Calculated properties

Within HSE06, CuN2Na5 (space group I4/mmm, no. 139) (at a pressure of 4 GPa) (remark: doubtful) is found to have a theoretical band gap of 0.29 eV.
C24H12B2N4S4 (space group P-1, no. 2) was studied in HSE06+D3(BJ), where its theoretical band gap equals 1.31 eV.
Within r2SCAN+D3(BJ), C2H7N3O2 (space group P-1, no. 2) (at a pressure of 2 GPa) is found to have a theoretical band gap of 3.89 eV.
Within r2SCAN, AgScSe2 (space group P-3m1, no. 164) is found to have a theoretical band gap of 0.98 eV.
C6Si3Ti2V (space group P3m1, no. 156) (at a pressure of 8 GPa) was studied in TASK, where its theoretical band gap equals 0.00 eV.
Within HISS, ordered Sr2InZn3Sn1.5Ge2.5 (space group Fmm2, no. 42) (under biaxial strain of -1.5% in the (001) plane) is found to have a theoretical band gap of 0.00 eV.
AlCuGaLiSe4 (space group Ama2, no. 40) was studied in mTASK, where its theoretical band gap equals 1.51 eV.
Within rev-vdW-DF2, ordered NbMo0.5W0.5Se4 (space group Pm, no. 6) (+2% equibiaxial strain in (001), other strain components zero) is found to have a theoretical band gap of 0.00 eV.
In the lab, unstrained Ga2O3 (α, corundum, R-3c) shows a band gap of 5.1 eV. α-gallium oxide ([0001], [11-20] shear strain component = +0.75%) was studied in r2SCAN, where its theoretical band gap equals 3.46 eV.
Within vdW-DF-C09, AlNi12Sb3 (space group P4/mmm, no. 123) is found to have a theoretical band gap of 0.00 eV.
Within HSE06, IrS12Y6 (space group R-3, no. 148) is found to have a theoretical band gap of 0.00 eV.
tin(IV) fluoride (space group C2/c, no. 15) (at a pressure of 1 GPa) was studied in HSE06+D3, where its theoretical band gap equals 5.49 eV.
Measurements on N2 (Pa-3) find an optical gap of 8.5 eV (film, 6 K, VUV absorption). gamma-nitrogen (N) was studied in LDA, where its theoretical band gap equals 5.95 eV.
BeHg2Mg2S8Zn3 (space group Pm, no. 6) was studied in r2SCAN, where its theoretical band gap equals 1.47 eV.
LaY3Hf4O14 (space group R-3m) was studied in TPSSh, where its theoretical band gap equals 4.63 eV.
GaPt2 (space group P6_3/mmc, no. 194) (lattice parameters set to Pt2Al values) was studied in PBEsol, where its theoretical band gap equals 0.00 eV.
Ca2Sb2SeSr2 (space group I4/mmm, no. 139) (at a pressure of 1 GPa) was studied in HSE06, where its theoretical band gap equals 1.28 eV.
Ta3VO8 (space group I-42m) was studied in HISS (remark: doubtful), where its theoretical band gap equals 1.19 eV.
FeMoP2Sr (space group I-4m2, no. 119) (↑↑↓) was studied in HISS, where its theoretical band gap equals 0.00 eV.
Li3S3TaTe (space group R3m, no. 160) was studied in TASK, where its theoretical band gap equals 3.35 eV.
Ag2CuIn2 (space group C2/m, no. 12) was studied in SOGGA, where its theoretical band gap equals 0.00 eV.
Within HSE06, Zr6SiAs2 (space group P-62m) is found to have a theoretical band gap of 0.00 eV.
Within r2SCAN+D3(BJ), ordered WS0.75Se1.25 (space group Pm, no. 6) (+1.6% equibiaxial strain in (001), other strain components zero) is found to have a theoretical band gap of 0.85 eV.
Within PBEsol, Cl6Na2SnZn (space group R3, no. 146) (lattice parameters set to Na2CdSnCl6 values) is found to have a theoretical band gap of 2.56 eV.
AsB2P (space group P3m1, no. 156) (under biaxial strain of -2.4% in the (0001) plane) was studied in SCAN, where its theoretical band gap equals 0.93 eV.
Experiment gives ZnGeAs2 (chalcopyrite, I-42d) at ambient pressure a band gap of 1.15 eV (at Γ). chalcopyrite ZnGeAs2 (space group I-42d) (at 0.5 GPa) was studied in HSE06, where its theoretical band gap equals 1.07 eV.
Within HSE06, ordered Mg0.8Zn0.2S (space group R3m, no. 160) (uniaxial [11-20] strain of -1.5%) is found to have a theoretical band gap of 3.87 eV.
Within SCAN+rVV10, Ni2Si3W (space group Pmc2_1, no. 26) (under biaxial strain of +0.75% in the (100) plane) is found to have a theoretical band gap of 0.00 eV.
Within HSE06, Fe5Sn (space group P-3m1, no. 164) (under biaxial strain of -4.5% in the (0001) plane) is found to have a theoretical band gap of 0.00 eV.
Within HSE06, KNaO4Zn3 (space group Cm, no. 8) (under biaxial strain of +0.75% in the (001) plane) is found to have a theoretical band gap of 2.85 eV.
KScTe2 (space group P63/mmc) was studied in GW (G0W0 from HSE06), where its theoretical band gap equals 2.08 eV.
Within HSE06, CaO5S2 (space group C2/c, no. 15) is found to have a theoretical band gap of 5.35 eV.